Q: What does BLYP give for ZnMnO2 (C2/m)?
A: The computed energy band gap is 0.00 eV.

Task: estimate the HSE06 result for hexagonal lithium barium arsenide (LiBaAs) (P-6m2) ((0001) plane strained biaxially by +2.4%, remaining dimensions unchanged).
Answer: computed energy band gap 1.20 eV

Q: What does GW (G0W0 from PBEsol) give for tetragonal lead aluminum hafnium oxide (PbAl<sub>2</sub>HfO<sub>6</sub>) (P4/mmm) (at 6 gigapascals)?
A: The computed energy band gap is 3.45 eV.

Task: estimate the r2SCAN result for trigonal GeScSb<sub>3</sub>Te<sub>7</sub> (P3m1).
Answer: computed energy band gap 0.40 eV

Task: estimate the HSE06@PBE result for monoclinic GeSi<sub>5</sub>N<sub>8</sub> (Pm) (-1.6% biaxial strain parallel to (001)).
Answer: computed energy band gap 5.61 eV

Task: estimate the HSE06 result for tetragonal Cs<sub>2</sub>Ge<sub>2</sub>Cl<sub>3</sub>Br<sub>3</sub> (P-4m2) (cell parameters taken from Cs<sub>2</sub>Sn<sub>2</sub>Cl<sub>3</sub>Br<sub>3</sub>).
Answer: computed energy band gap 2.13 eV

Task: estimate the HSEsol result for orthorhombic bismuth triselenide (Pnma) ((010) plane strained biaxially by -4.5%, remaining dimensions unchanged).
Answer: computed energy band gap 1.05 eV
Measurements on unstrained Bi2Se3 (tetradymite, R-3m) find a band gap of 0.27 eV (298 K).

Q: What does HSE06 give for rhombohedral lutetium gallium oxide (Lu<sub>3</sub>GaO<sub>6</sub>) (R3) (cell parameters taken from In<sub>3</sub>GaO<sub>6</sub>)?
A: The computed energy band gap is 5.82 eV.

Q: What does PBE give for YSc2N3 (P2/m) (remark: doubtful: the gap is so narrow that the bands may be crossed or inverted)?
A: The computed energy band gap is 0.03 eV.

Q: What does HSE06@PBE give for rutile stannic oxide (-0.8% biaxial strain parallel to (001))?
A: The computed energy band gap is 2.81 eV.
In experiments on SnO2 (P42/mnm), the band gap is 3.6 eV (n-type).

Q: What does PBE+D3(BJ) give for hexagonal hafnium ditelluride (P6<sub>3</sub>mc)?
A: The computed energy band gap is 0.00 eV.

Q: What does PBEsol give for tetragonal rubidium copper manganese sulfide (RbCuMnS<sub>2</sub>) (I-4m2) ((100) plane strained biaxially by +1%, remaining dimensions unchanged)?
A: The computed energy band gap is 1.24 eV.

Task: estimate the RPBE result for trigonal silver lead hafnium oxide (Ag<sub>2</sub>PbHfO<sub>4</sub>) (P-3m1).
Answer: computed energy band gap 0.00 eV

Q: What does HSE06@PBE give for spinel magnesium gallate (Fd-3m) ((001) plane strained biaxially by -3%, remaining dimensions unchanged)?
A: The computed energy band gap is 5.50 eV.

Task: estimate the PBEsol result for TiVO4 (Pmmm) (-0.5% biaxial strain in the (001) plane).
Answer: computed energy band gap 0.00 eV

Q: What does PBEsol give for tetragonal strontium indium tantalum oxide (Sr<sub>2</sub>InTaO<sub>6</sub>) (I4/m) (cell parameters taken from Sr<sub>2</sub>GaTaO<sub>6</sub>)?
A: The computed energy band gap is 4.68 eV.
As measured, unstrained Sr2InTaO6 (P21/c) has a band gap of 3.84 eV (powder, diffuse reflectance).

Q: What does HSE06@PBE give for rhombohedral magnesium mercury sulfide (MgHgS<sub>2</sub>) (R3m) (+1.5% biaxial strain parallel to (0001))?
A: The computed energy band gap is 1.62 eV.

Q: What does PBE give for skippenite (Bi<sub>2</sub>Se<sub>2</sub>Te) (R-3m)?
A: The computed energy band gap is 0.54 eV.
Experiment gives Bi2Se2Te (alloy, R-3m) a band gap of 0.25 eV (ARPES at 10-80 K).

Q: What does SCAN give for rhombohedral hafnium molybdenum nitride (Hf<sub>3</sub>Mo<sub>2</sub>N<sub>5</sub>) (R-3m)?
A: The computed energy band gap is 0.00 eV.

Task: estimate the rSCAN result for A15 Mo<sub>3</sub>Ga.
Answer: computed energy band gap 0.00 eV
As measured, Mo3Ga (Pm-3n) has a band gap of 0 eV (A15, a metal, no gap).

Q: What does LDA give for rhombohedral Al<sub>2</sub>TeSe (R3m)?
A: The computed energy band gap is 0.79 eV.

Q: What does PBEsol give for a 2D sheet of WTiSe<sub>3</sub>Te (both in-plane lattice constants changed by -0.75%)?
A: The computed energy band gap is 0.00 eV.

Q: What does HSE06@PBE give for Sr2SnZrO6 (Amm2) (at 8 GPa)?
A: The computed energy band gap is 4.61 eV.

Q: What does HSE06@PBE give for α-lithium nitride (ε_[0001] = +0.5%, uniaxial)?
A: The computed energy band gap is 2.05 eV.
When unstrained Li3N (hexagonal alpha-Li3N, P6/mmm) is measured, the band gap is 2.18 eV (single crystal, optical measurement).